Computed values

BaTiAs2O8 (#147), +4.5% biaxial strain in the (0001) plane
functional: LDA
calculated band gap: 2.5 eV

Mn4Co5 (#139), +1.2% uniaxial strain along [100]
functional: HSE06
net magnetic moment: 2.6 μB per atom

PtNi2In (#119)
functional: SevenNet-l3i5 (machine-learned potential)
formation energy: -0.2 eV per atom

ScGa5B2N8 (#156)
functional: r2SCAN
mean electron effective mass: 0.87 electron masses

wurtzite HgS (#186)
functional: HSE06
formation energy: -0.2 eV per atom
observed: HgS (phase not stated): formation enthalpy = -58.2 kJ/mol (298 K)

Mg7Bi2 (#162)
functional: LDA
remark: doubtful: it includes the strain energy of another functional's geometry
formation energy: 0.0 eV per atom

Au4B (#166)
functional: PBEsol
formation energy: 0.3 eV per atom

Sr4BiBr5 (#12)
functional: r2SCAN
hole mass (harmonic mean over directions): 0.535 m_e
shear modulus (Hill average): 9.17 GPa
Young's modulus (Hill average): 22.73 GPa
Poisson's ratio (Hill average): 0.240
longitudinal speed of sound in a polycrystal: 2.564 km/s

PtC2O4 (#14)
functional: rev-vdW-DF2
median energy of the optical transitions: 5.771 eV

rutile GeO2 (P42/mnm)
functional: HSE06
calculated smallest direct gap: 3.820 eV
observed: band gap = 4.68 eV (rutile, 10 K, optical absorption)

cubic ReO3 (Pm-3m)
functional: LDA
density of states within about 0.4 eV of the Fermi level: 0.222 states/eV per atom

HfAl2C2 (#156)
functional: PBEsol
calculated band gap: 0.0 eV

Cu2CdSiTe4 (#42)
functional: B3PW91
median energy of the optical transitions: 4.816 eV

Ni4Pt4Cu (I4/mmm), +3% biaxial strain in the (110) plane, other dimensions held
functional: PBEsol
density of states within about 0.2 eV of the Fermi level: 1.709 states/eV per atom
spin polarisation near the Fermi level: -59.04 %
largest spin moment on one atom: 0.687 μB
energy relative to the unstrained cell: 32.90 meV/atom
mean in-plane stress, positive in tension: 12.79 GPa

Ti4Ni4GeSi3 (#6), +1% uniaxial strain along [100]
functional: PBEsol
lattice constant a: 6.180 Å
lattice constant b: 3.631 Å
lattice constant c: 6.976 Å
density: 6.186 g/cm³
mean distance to the nearest neighbour: 2.387 Å
shortest distance from Ti to its first shell of neighbours: 2.566 Å

TiPt2S3Se3 (P3m1), -0.8% biaxial strain in the (0001) plane
functional: r2SCAN+D3(BJ)
volume: 20 Å³ per atom